Calculated properties

With HSE06, we obtain for the (010) facet of ordered GeS0.5Te0.5 (Cm) (16.1-Å-thick slab) a theoretical energy band gap of 1.29 eV.
With rev-vdW-DF2, we obtain for a sheet of ZrSnS4 (C2/m) (2 layers) a VBM depth below vacuum of 6.69 eV.
With PBE+D3(BJ), we obtain for the (11-20) facet of Sn2CGe (R3m) (7.8-Å-thick slab) a theoretical direct gap Eg,dir of 0.338 eV.
Calculations on cesium lithium gallium chloride (Cs2LiGaCl6) (R-3m) with r²SCAN+D3(BJ) yield a directional harmonic mean hole mass ⟨1/mh*⟩⁻¹ of 1.605 m₀.
Calculations on the point defect Si_V^{×} in ScVSi2S2 (P4mm) (24-atom cell, chemical potentials of the pure elements) with revPBE (remark: doubtful: it includes the strain energy of another functional's geometry) yield an E_f of 2.59 eV.
Calculations on intermetallic MnAu4 (I4/m) with PBEsol yield a DOS within ~0.2 eV of EF of 0.310 states/eV per atom, a spin polarization near the Fermi level of -3.97 % and a maximum spin magnetic moment on a single atom of 3.933 μB. When it is measured, the ordered moment is 4.15 μB (for Mn, ordered alloy).
With GFN1-xTB (tight binding), we obtain for tungsten molybdenum titanium selenide (WMo2TiSe8) (P-6m2) a DOS within ~0.4 eV of EF of 0.338 states/eV per atom.
With PBEsol, we obtain for cobalt nickel silicide (CoNi3Si8) (Cmmm) a lattice constant a of 7.577 Å, a cell parameter along the b axis of 10.67 Å and a unit cell dimension c of 3.795 Å.
Calculations on zirconium titanium nitride (ZrTi2N3) (P-3m1) with PBEsol yield a ΔEf of -1.92 eV per atom.
Calculations on the (11-20) facet of ordered MgS0.5Se0.5 (P3m1) (8.3-Å-thick slab) with PBE yield an E_surf of 0.45 J/m².
Calculations on the (110) facet of vanadium nickel silicide (VNiSi) (F-43m) (3.9-Å-thick slab) with PBE yield a WF of 4.38 eV.
Calculations on the (11-20) facet of theta-TaN (4.4-Å-thick slab) with WC yield a theoretical energy band gap of 0.00 eV. When bulk TaN (ε, hexagonal B35) is measured, the band gap is 0 eV (a metal, no gap).
Calculations on the (110) facet of rock-salt YBi (Fm-3m) (6.6-Å-thick slab) with vdW-DF-cx yield a theoretical energy band gap of 0.00 eV. In experiments on bulk YBi (Fm-3m), the band gap is 0 eV (metallic, no gap).
With PBE, we obtain for the point defect Ga_Si in molybdenum silicide (Mo3Si) (Fm-3m) (substituted fraction x = 1/8) a DOS within ~0.4 eV of EF of 0.756 states/eV per atom.
Calculations on gallium hydride (GaH3) (Fd-3m) with r2SCAN yield a ΔEf of 0.25 eV per atom.
Calculations on the (100) facet of barium silicide (BaSi) (Cmcm) (5.0-Å-thick slab) with PBEsol yield an E_surf of 0.75 J/m².